First-principles data

Task: estimate the HSE06 result for ordered Sr0.5Ca0.5AuGa (P-3m1, trigonal) (+0.75% axial strain in the [1-100] direction) (remark: without LO-TO splitting).
Answer: maximum zone-center phonon frequency (no LO-TO splitting) 206 cm-1

Task: estimate the r²SCAN+D4 result for the strontium cadmium oxide SrCdO2 (Pnma, orthorhombic) (remark: without LO-TO splitting).
Answer: maximum zone-center phonon frequency (no LO-TO splitting) 548 cm-1

Task: estimate the PBEsol result for ordered AlP0.25As0.5Sb0.25 (Pmm2, orthorhombic) (remark: without LO-TO splitting).
Answer: maximum zone-center phonon frequency (no LO-TO splitting) 413 cm-1

Task: estimate the PBEsol result for ordered Sn0.4Si0.2Ge0.4 (Cm, monoclinic) (remark: without LO-TO splitting).
Answer: maximum zone-center phonon frequency (no LO-TO splitting) 365 cm-1

Task: estimate the LDA result for the titanium manganese rhodium germanide TiMnRhGe (F-43m, cubic) (at the lattice parameters of TiMnRhSn) (remark: doubtful; without LO-TO splitting).
Answer: maximum zone-center phonon frequency (no LO-TO splitting) 210 cm-1

Q: What does MACE-MPA-0 (machine-learned potential) give for intermetallic PtNiGa (P6_3/mmc, hexagonal) (remark: without LO-TO splitting)?
A: The maximum zone-center phonon frequency (no LO-TO splitting) is 226 cm-1.

Q: What does r²SCAN give for BaFCl (P4/nmm, tetragonal) (remark: without LO-TO splitting)?
A: The maximum zone-center phonon frequency (no LO-TO splitting) is 284 cm-1.

Task: estimate the PBEsol result for the yttrium scandium phosphide YScP2 (R-3m, rhombohedral) (remark: without LO-TO splitting).
Answer: maximum zone-center phonon frequency (no LO-TO splitting) 321 cm-1

Q: What does HSE06+D3(BJ) give for 4Hb-tantalum(IV) sulfide (P6_3/mmc, hexagonal) ((0001)-plane biaxial strain: -0.5%) (remark: without LO-TO splitting)?
A: The maximum zone-center phonon frequency (no LO-TO splitting) is 421 cm-1.
When unstrained TaS2 (2H, P63/mmc) is measured, the highest zone-centre phonon is 400 cm⁻¹ (Raman spectroscopy).

Q: What does SG4 give for K6O2S (P-31m, trigonal) (pressure: 6 GPa) (remark: without LO-TO splitting)?
A: The maximum zone-center phonon frequency (no LO-TO splitting) is 350 cm-1.

Task: estimate the PBEsol result for intermetallic ZrRhPdAu (Pmmm, orthorhombic) (remark: without LO-TO splitting).
Answer: maximum zone-center phonon frequency (no LO-TO splitting) 199 cm-1

Task: estimate the SG4 result for ordered In0.75Ga0.25Sb0.25As0.75 (Amm2, orthorhombic) ((100)-plane biaxial strain: +3.6%) (remark: without LO-TO splitting).
Answer: maximum zone-center phonon frequency (no LO-TO splitting) 210 cm-1